Experiment gives CdCs2Ge3S8 (P212121) a band gap of 3.38 eV (orthorhombic). According to revPBE, CdCs2Ge3S8 in #19 (remark: it relaxed far from the starting structure) has a computed band gap of 2.4 eV.

At the HSE06 level, YCd4O(BO3)3 in Cm shows a computed band gap of 3.7 eV.

As measured, Si (Fd-3m) has a band gap of 1.11 eV (diamond, 298 K). According to G0W0 from HSE06, silicon (geometry: r2SCAN) has a computed band gap of 1.4 eV.

According to r2SCAN0, NaCl-type terbium nitride (remark: 4f levels left out) has a computed band gap of 1.7 eV.

At the B3LYP level, red bronze KMo3O9 in C2/m shows a computed band gap of 1.4 eV.

According to HSE06, corrected for spin-orbit coupling, 6H-perovskite MgBa3Sb2O9 has a computed band gap of 4.9 eV.

At the HSEsol level, tetragonal cesium superoxide shows a computed band gap of 2.1 eV.

According to r2SCAN0, InRbS2 in #15 has a computed band gap of 4.3 eV.

At the evGW0 level, KAsSe2 in #9 (r2SCAN+rVV10 optimized structure) shows a computed band gap of 3.0 eV.

At the vdW-DF3-opt2 level, gallium trichloride in #12 shows a computed band gap of 3.8 eV.

Experimentally, WO3 (P21/c) has a band gap of 2.7 eV. At the r2SCAN level, monoclinic WO3 in P21/c shows a computed band gap of 2.0 eV.

Experiment gives LiGaSe2 (Pna21) a band gap of 3.65 eV (single crystal, 298 K). According to an optimally tuned hybrid with spin-orbit coupling, LGSe in #33 (geometry: r2SCAN) has a computed band gap of 3.8 eV.

Measurements on Ag5IO6 (R-3c) find a band gap of 1.4 eV (optical). According to TASK, Ag5IO6 in R-3c (on the r2SCAN structure) has a computed band gap of 0.7 eV.

At the HSE06 level, Zn4Si2O7(OH)2·H2O in Imm2 shows a computed band gap of 5.2 eV.

In the lab, CuBr (F-43m) shows a band gap of 2.94 eV (cubic, 293 K). At the PBE level, γ-CuBr in F-43m shows a computed band gap of 0.4 eV.

According to r2SCANh, MoSi2-type Al2Os has a computed band gap of 0.9 eV.

When Sr2MgSi2O7 (P-421m) is measured, the optical gap is 7.29 eV (powder, 10 K, host exciton peak in synchrotron VUV excitation spectrum). At the r2SCAN+D3 level, Sr-åkermanite (Sr2MgSi2O7) in P-421m shows a computed band gap of 5.3 eV.

At the HSE06 level, IrSb3 in Im-3 shows a computed band gap of 0.7 eV.

At the vdW-DF-cx level, monazite europium phosphate shows a computed band gap of 0.0 eV.

When Mn3Sm2Sb4S12 (C2/m) is measured, the optical gap is 1.5 eV. At the PBE0 level, Mn3Sm2Sb4S12 in #12 (remark: 4f levels left out) shows a computed band gap of 2.5 eV.

In experiments on TlBr (Pm-3m), the band gap is 2.7 eV (CsCl type, approximate). According to an optimally tuned hybrid with spin-orbit coupling, CsCl-type thallium(I) bromide (r2SCAN+rVV10 optimized structure) has a computed band gap of 2.3 eV.

According to BEEF-vdW, alpha-potassium hydrogen difluoride in #140 has a computed band gap of 6.9 eV.

At the PBE level, gaspéite (nickel carbonate) shows a computed band gap of 1.6 eV.

At the vdW-DF-cx level, K3B6O10Br in #160 shows a computed band gap of 5.3 eV.

In the lab, SrHfO3 (Pnma) shows a band gap of 6.1 eV (film, spectroscopic ellipsometry). At the HSE06 level, orthorhombic perovskite strontium hafnate in #62 shows a computed band gap of 5.8 eV.

When LiTaO3 (R3c) is measured, the band gap is 4.7 eV. According to rev-vdW-DF2, ferroelectric LiTaO3 in R3c has a computed band gap of 3.8 eV.

At the PBE0 level, Bi2Mg2Ca in #164 (r2SCAN+rVV10 optimized structure) shows a computed band gap of 1.6 eV.

According to r2SCAN, Mg7Si4O14(OH)2 in C2 has a computed band gap of 5.4 eV.

At the HSE06 with spin-orbit coupling level, δ-cesium lead triiodide (r2SCAN+rVV10 optimized structure) shows a computed band gap of 2.5 eV.

According to HSE06, potassium hydroxide in #14 has a computed band gap of 5.5 eV.

Experimentally, Fe2GeO4 (Fd-3m) has an optical gap of 2.3 eV (spinel, single crystal, approximate, optical absorption edge). At the G0W0 from HSE06 with spin-orbit coupling level, iron orthogermanate in #227 (structure from r2SCAN with a Hubbard U correction) shows a computed band gap of 2.5 eV.

At the r2SCANh level, klockmannite copper(II) selenide shows a computed band gap of 0.0 eV.